Calculated properties

## HfAl (space group P-6m2), (11-20) surface, 7.7 Å film
PBE results
work function: 3.20 eV

## orthorhombic Nb2AsP (010) surface (space group Imm2), 8.5 Å thin film
PBEsol results
γ_surf: 2.80 J/m2

## tetragonal HfZrGe2O8 (space group I-4)
revPBE results
remark: doubtful: it includes the strain energy of another functional's geometry
ΔE_f: -2.39 eV atom⁻¹

## cubic Ti4PdPt3Si4 (space group P-43m)
rSCAN results
hole effective mass (harmonic mean over directions): 0.752 m0

## monoclinic TlInP2S7 (space group C2)
SevenNet-0 (machine-learned potential) results
Hill-averaged shear modulus G_H: 3.96 GPa
polycrystalline Young's modulus (Hill): 10.05 GPa

## hexagonal WMo2N3 (11-20) surface (space group P-6m2), 8.5 Å thin film
PBEsol results
D(E) averaged from about 0.2 eV below to about 0.2 eV above E_F: 0.583 states/eV per atom

## trigonal VZrCN (space group P3m1), N-site P (P_N), 25% P-doped
PBE results
a-axis lattice constant: 3.104 Å
unit-cell edge length c: 5.616 Å
average distance from the dopant site to its 7 nearest neighbors: 2.383 Å
change in cell volume per atom: 7.273 %

## 2H-SnS2 (space group P-3m1), 2D slab, 2 monolayers
PBE+D3 results
cleavage energy E_cl: 0.29 J/m2

## zinc-blende SiGe (110) surface, H-terminated 15.7 Å slab
HSE06@PBE results
electron affinity (EA): 3.29 eV

## orthorhombic In2AlP2Sb (100) surface (space group Imm2), 6.3 Å thin film
HSE06@PBE results
electron affinity (EA): 4.52 eV

## monoclinic TaNbC2 (space group C2/m)
PBEsol results
D(E) averaged from about 0.4 eV below to about 0.4 eV above E_F: 0.341 states/eV per atom
Hill-averaged shear modulus G_H: 223.9 GPa
polycrystalline Young's modulus (Hill): 548.5 GPa
Poisson's ratio (Hill): 0.225

## cubic TlAs (110) surface (space group F-43m), 11.2 Å thin film
PBE results
mean nearest-neighbour distance: 2.728 Å
film thickness measured between the outermost atomic centers: 9.466 Å
shortest interatomic contact: 2.710 Å

## MoSe2, 2D slab
r2SCAN results
computed widest band gap in the vicinity of the Fermi level: 1.525 eV
computed E_gap (HOMO-LUMO): 1.525 eV

## La2Zr2O7 (space group Fd-3m)
SevenNet-l3i5 (machine-learned potential) results
average volume per atom: 14.7 Å³/atom
experimental value: volume = 14.26 Å³/atom (diffraction)

## orthorhombic WMo4C5 (space group Amm2)
PBEsol results
D(E) averaged from about 0.4 eV below to about 0.4 eV above E_F: 0.208 states/eV per atom

## tetragonal Ba2ZrSnO6 (space group P4/mmm), neutral Ba vacancy (VBa), supercell of 30 atoms
r2SCAN results
mean outward displacement of first-shell atoms from the defect site: 0.095 Å
maximum host-atom displacement: 0.118 Å

## MgCdCaO3 (space group C2/m)
r2SCAN results
CBM effective mass: 0.35 m0

## orthorhombic Cs3BrI2 (100) surface (space group Cmmm), 12.6 Å thin film
PBEsol results
mean nearest-neighbour distance: 3.752 Å
film thickness measured between the outermost atomic centers: 9.595 Å
shortest interatomic contact: 3.685 Å

## rhombohedral BAlAsSb (space group R3m)
PBE results
a-axis lattice constant: 3.877 Å
unit-cell edge length c: 19.45 Å
density: 4.613 g cm⁻³
mean nearest-neighbour distance: 2.249 Å
shortest interatomic contact: 2.105 Å

## monoclinic YSc2N3 (space group P2/m)
PET-MAD-S 1.6 (machine-learned potential) results
Hill-averaged shear modulus G_H: 143.4 GPa
polycrystalline Young's modulus (Hill): 336.2 GPa

## Na3OCl (space group Pm-3m), Pb substituting for Na, 1 in 24
r2SCAN results
computed widest band gap in the vicinity of the Fermi level: 1.522 eV
computed E_gap (HOMO-LUMO): 0.000 eV

## face-centered cubic Pd (111) surface, 6.7 Å thin film
LDA results
D(E) averaged from about 0.2 eV below to about 0.2 eV above E_F: 2.382 states/eV per atom

## zinc-blende ZnS (110) surface, 7.6 Å thin film
HSE06+D3(BJ) results
computed direct band gap: 3.723 eV
experimental value: bulk ZnS (F-43m): band gap = 3.7 eV (295 K, optical transmission)

## orthorhombic BSb (space group Fmm2), 2D slab, 1L
HSE06 results
valence band maximum below the vacuum level: 4.74 eV